Calculated properties

Na4Mg2Se3S [Fmm2]
functional: MACE-MPA-0 (machine-learned potential)
enthalpy of formation: -1.10 eV/atom

PdPt5Ga2 [I4/mmm]
functional: DFT (PBE)
enthalpy of formation: -0.43 eV/atom

PbSbAsO6 [P312]
functional: DFT (PBE)
enthalpy of formation: -1.35 eV/atom

Li2Pd7Pt5Cd2 [I-42m]
functional: r2SCAN meta-GGA
enthalpy of formation: -0.30 eV/atom

MgCdCl4 [C2/m], two-dimensional crystal, 1L
functional: PET-OMAD-S+D3(BJ) (machine-learned potential)
enthalpy of formation: -1.52 eV/atom

ScGe2SbS5 [P3m1], two-dimensional crystal, 1L
functional: revTPSS
remark: doubtful: it includes the strain energy of another functional's geometry
enthalpy of formation: -0.70 eV/atom

Hf5Zr2N7 [Immm]
functional: PET-OMat-S (machine-learned potential)
enthalpy of formation: -1.81 eV/atom

Cs2KScH6 [Fm-3m]
functional: revTPSS
remark: doubtful: it includes the strain energy of another functional's geometry
enthalpy of formation: -0.38 eV/atom

Ga6TeSe5 [Cm]
functional: PBE+D3(BJ)
enthalpy of formation: -0.51 eV/atom

MoPt2-type VPt2
functional: DFT (PBEsol)
remark: doubtful: it includes the strain energy of another functional's geometry
enthalpy of formation: -0.55 eV/atom
expt.: formation enthalpy = -111.6 kJ/mol (direct synthesis calorimetry at 1473 K)

Sn5Si3Ge2 [R3m]
functional: r2SCAN meta-GGA
remark: doubtful: it includes the strain energy of another functional's geometry
enthalpy of formation: 0.19 eV/atom

CoPtGeSi [Pmc21]
functional: MACE-MPA-0 (machine-learned potential)
enthalpy of formation: -0.49 eV/atom

SiGeC2 [P-4m2]
functional: r2SCAN meta-GGA
enthalpy of formation: -0.01 eV/atom

In3P2As [Cm]
functional: rSCAN
remark: doubtful: it includes the strain energy of another functional's geometry
enthalpy of formation: -0.36 eV/atom

ScYAlN3 [Cc]
functional: DFT (PBE)
enthalpy of formation: -1.49 eV/atom

CdHgTe2 [P3m1]
functional: DFT (PBE)
enthalpy of formation: -0.32 eV/atom

Sn3GeSe8 [P2/m]
functional: revPBE+D3(BJ)
remark: doubtful: it includes the strain energy of another functional's geometry
enthalpy of formation: -0.33 eV/atom

magnesium germanium arsenide [I-42d]
functional: SevenNet-0 (machine-learned potential)
enthalpy of formation: -0.29 eV/atom

LaIrSi3 [I4mm]
functional: vdW-DF2
remark: doubtful: it includes the strain energy of another functional's geometry
enthalpy of formation: -0.57 eV/atom

RhCu [P-6m2]
functional: DFT-LDA
remark: doubtful: it includes the strain energy of another functional's geometry
enthalpy of formation: 0.17 eV/atom

sodium tetraselenophosphate [P-421c]
functional: DFT (PBE)
enthalpy of formation: -0.76 eV/atom

andalusite (Al2SiO5)
functional: DFT-LDA
remark: doubtful: it includes the strain energy of another functional's geometry
enthalpy of formation: -3.26 eV/atom
expt.: formation enthalpy = -2592 kJ/mol (andalusite, 298.15 K)

TiSnS4 [Cm], two-dimensional crystal, 1L
functional: MACE-MPA-0 (machine-learned potential)
remark: doubtful: it includes the strain energy of another functional's geometry
enthalpy of formation: -0.76 eV/atom

Hf4TiS10 [C2/m]
functional: PBE+D3(BJ)
enthalpy of formation: -1.63 eV/atom

In3Al2As2P3 [Cm]
functional: r²SCAN+rVV10
remark: doubtful: it includes the strain energy of another functional's geometry
enthalpy of formation: -0.46 eV/atom

MgZnF4 [P-421m]
functional: DFT-LDA
remark: doubtful: it includes the strain energy of another functional's geometry
enthalpy of formation: -3.04 eV/atom

SnGeS2 [Cm]
functional: DFT-LDA
remark: doubtful: it includes the strain energy of another functional's geometry
enthalpy of formation: -0.39 eV/atom

W3Ti2SiC6 [P-62m]
functional: rSCAN
remark: doubtful: it includes the strain energy of another functional's geometry
enthalpy of formation: -0.20 eV/atom

In3Al3SbP5 [Cm]
functional: DFT-LDA
enthalpy of formation: -0.33 eV/atom

Ag9Ga2Sn [P-3m1]
functional: optB86b-vdW
remark: doubtful: it includes the strain energy of another functional's geometry
enthalpy of formation: -0.01 eV/atom

NbMoS4 [Pmma]
functional: PBE+D3(BJ)
enthalpy of formation: -1.08 eV/atom

Hf2ZrSnO8 [Pm]
functional: DFT-LDA
enthalpy of formation: -3.43 eV/atom